formula  space group  system  functional  remark  result  experimental value
tantalum chromium boride (Ta₄Cr₂B)  Fd-3m  -  DFT-PBE  -  ΔH_f -0.14 eV/atom  -
barium lanthanum gold oxide (Ba₂LaAu₃O₆)  P4/mmm  -  DFT-PBEsol  doubtful  density of electronic states g(E) within roughly 0.4 eV on either side of the Fermi level 0.122 states/eV per atom  -
zinc-blende tungsten carbide  -  -  DFT (LDA)  -  incompressibility 288 GPa  WC (P-6m2): bulk modulus 397 GPa (powder, synchrotron XRD in a diamond anvil cell)
platinum nickel germanide (PtNiGe₂)  Pmc2₁  -2.4% equibiaxial strain in (001)  DFT-PBE  -  lattice constant a 3.521 angstrom; lattice constant b 5.929 angstrom; lattice parameter c 5.754 angstrom; ρ_calc 11.03 g/cm³; mean nearest-neighbor separation 2.420 angstrom; shortest center-to-vertex distance in the Ni coordination polyhedron 2.397 angstrom  -